{"compound": "RhZn2Ga", "space_group": "P21/m", "system": "+0.5% biaxial strain in the (001) plane", "method": "PET-MAD-S 1.6 (machine-learned potential)", "mean atomic volume [Å^3/atom]": 14.1}
{"compound": "NaCl-type YSe", "system": "-1.6% uniaxial strain along [001]", "method": "SOGGA", "mean atomic volume [Å^3/atom]": 22.5, "lab value": "unstrained YSe (Fm-3m): volume 23.76 Å³/atom (diffraction)"}
{"compound": "CaReF₆", "space_group": "R-3m", "method": "DFT (r2SCAN)", "mean atomic volume [Å^3/atom]": 12.6}
{"compound": "PbH₃F", "space_group": "Pnma", "method": "HSE06+D3", "mean atomic volume [Å^3/atom]": 16.4}